Computed values

Hf2N2S (P-3m1) | PBEsol | volume per atom 14 Å³ per atom
tetragonal TiGaN2 (#123) | rSCAN | electronic density of states near the Fermi level (within about 0.4 eV) 0.347 states/eV per atom
thortveitite-type Mg2P2O7 | HISS | calculated direct gap Eg,dir 9.030 eV
Mg4AuTl (I422) | AM05+SOC (remark: doubtful: it includes the strain energy of another functional's geometry) | ΔEf -0.2 eV per atom
tetragonal LaNbO4 (#88), biaxial ε∥ = +1.6%, (001) plane | HISS | volume per atom 14 Å³ per atom; vs measured: unstrained LaNbO4 (C2/c): volume = 13.95 Å³/atom (diffraction)
TaAu4 (C2/m) | BEEF-vdW | volume per atom 18 Å³ per atom
tetragonal LaRuIrP2 (#119) | HSE06 | minimum optical phonon frequency ω_min at the Γ point (imaginary modes negative) 80.21 cm⁻¹
NbRhNi2 (P4/mmm) | HSE06 | ΔEf -0.4 eV per atom
ZrRhPdCu (Pmmm) | PBEsol | electronic density of states near the Fermi level (within about 0.2 eV) 0.204 states/eV per atom | average band velocity magnitude at EF 4.056 10⁵ m/s
triclinic K3ZnF6 (#2), biaxial ε∥ = -1.5%, (001) plane | HSE03 | volume per atom 17 Å³ per atom
AuCu5 (P4/mmm) | SG4 | calculated band gap Eg 0.0 eV
SrBaCu2As2 (P-3m1) | r²SCAN+SOC | electronic density of states near the Fermi level (within about 0.2 eV) 0.097 states/eV per atom
trigonal Hg3Se2Te (#156) | r2SCAN | volume per atom 31 Å³ per atom
monoclinic BiInTe3 (#11) | HSE06 | calculated direct gap Eg,dir 1.065 eV
Na3H2F (P-3m1) | HSE06+BSE | binding energy of the lowest zero-momentum exciton 1.323 eV | first bright exciton energy EX 4.760 eV | n(589 nm) with excitonic effects 1.835
V2STe3 (P-3m1) | LDA | calculated band gap Eg 0.0 eV
hexagonal LaN (#194) | HSE06 | ΔEf -1.3 eV per atom; vs measured: LaN (Fm-3m): formation enthalpy = -71.5 kcal/mol (298 K)
cubic FeWF6 (#225) | r2SCAN | volume per atom 16 Å³ per atom
Nb4W3Mo2 (P-3m1) | PET-OMAD-S (machine-learned potential) | arithmetic mean of the Voigt and Reuss shear moduli 74.48 GPa | VRH-averaged elastic modulus E 200.6 GPa | elastic stiffness c11 313.5 GPa | elastic stiffness c12 166.9 GPa | elastic stiffness c13 174.7 GPa | elastic stiffness c33 301.3 GPa
rhombohedral CdScAsSe (#160) | PBEsol0 | calculated direct gap Eg,dir 3.383 eV
SrS2 (C2/c), on the lattice of CaS2 | r2SCAN | Γ-point frequency of the computational cell's topmost phonon branch 474.3 cm⁻¹
monoclinic In2TeS4 (#12), biaxial ε∥ = -0.75%, (001) plane | rVV10 | E_strained − E_unstrained 0.439 meV atom⁻¹ | average in-plane stress (σxx + σyy)/2 (tensile > 0) -0.355 GPa
rhombohedral ordered InP0.25Sb0.75 (#160) | HSE12s | calculated band gap Eg 0.0 eV
WPtCu (P4/nmm) | WC | ΔEf -0.2 eV per atom
tetragonal Zn3SnTe4 (#121) | HSE06 | minimum optical phonon frequency ω_min at the Γ point (imaginary modes negative) 32.07 cm⁻¹
Sr4CoAu (P4/mmm) | LDA | electronic density of states near the Fermi level (within about 0.4 eV) 1.182 states/eV per atom | maximum local spin moment 0.000 μB
Mg2TeS (P-4m2) | r2SCAN | crystal density 3.126 g/cm³ | mean nearest-neighbour distance 2.564 angstrom | mean interatomic distance between tellurium and its 4 nearest neighbouring atoms 2.748 angstrom | mean interatomic distance between sulfur and its 4 nearest neighbouring atoms 2.502 angstrom
PdCuGa2 (P4/mmm) | rMS-RPBEl (remark: doubtful: it relaxed to a cell whose proportions differ from the given one's by over 8%) | volume per atom 14 Å³ per atom
orthorhombic Rb2SbF5 (#63) | BEEF-vdW (remark: doubtful) | hole conductivity effective mass (directional harmonic mean) 7.987 m0
Cd2In3AlO8 (R-3m) | PBEsol | minimum optical phonon frequency ω_min at the Γ point (imaginary modes negative) 86.41 cm⁻¹
rhombohedral MgRh5 (#155), biaxial ε∥ = +1.2%, (0001) plane | r2SCAN (remark: without LO-TO splitting) | top zone-centre optical mode 329 cm⁻¹
triclinic MgCdZnSe3 (#1) | PBEsol | cell length a 7.182 angstrom | cell parameter along the b axis 7.195 angstrom | c 7.210 angstrom | crystal density 4.780 g/cm³ | mean nearest-neighbour distance 2.494 angstrom